PET-OMAD-S (machine-learned potential) gives GaInSb2 in #8 an incompressibility of 44 GPa. PBE+D3 predicts that InAs has an incompressibility of 50 GPa. When it is measured, the bulk modulus is 58 GPa. PBEsol predicts that Zn5Se3Te2 in #44 has an incompressibility of 58 GPa. PET-MAD-S 1.6 (machine-learned potential) predicts that HfTaSi in Pnma has an incompressibility of 150 GPa. SevenNet-0 (machine-learned potential) predicts that Al2LiNaSi4O12 in #5 has an incompressibility of 120 GPa. PBE predicts that Pb2TeS in #123 has an incompressibility of 44 GPa. SevenNet-0 (machine-learned potential) predicts that NbY2LaO7 in #63 has an incompressibility of 127 GPa. MACE-MPA-0+D3(BJ) (machine-learned potential) predicts that SnGeBi4Se8 in #8 has an incompressibility of 43 GPa. PET-MAD-S 1.6 (machine-learned potential) predicts that In2Al3As3Sb2 in #8 has an incompressibility of 56 GPa. PET-MAD-S 1.6 (machine-learned potential) predicts that Y2MgSb2 in #127 has an incompressibility of 53 GPa. PET-MAD-S 1.6 (machine-learned potential) gives HfZrNbN3 in Imm2 an incompressibility of 231 GPa. SevenNet-l3i5 (machine-learned potential) gives Ga4C in #166 an incompressibility of 49 GPa. MACE-MPA-0 (machine-learned potential) gives NbTi4Zr3N8 in #6 an incompressibility of 251 GPa. PET-OMat-S (machine-learned potential) gives Al6PAs2Sb3 in Pm an incompressibility of 58 GPa. PET-MAD-S 1.6 (machine-learned potential) predicts that TiZrSiGe in #11 has an incompressibility of 126 GPa. PET-OMat-S (machine-learned potential) gives LaPd2Pt3 in Cmmm an incompressibility of 150 GPa.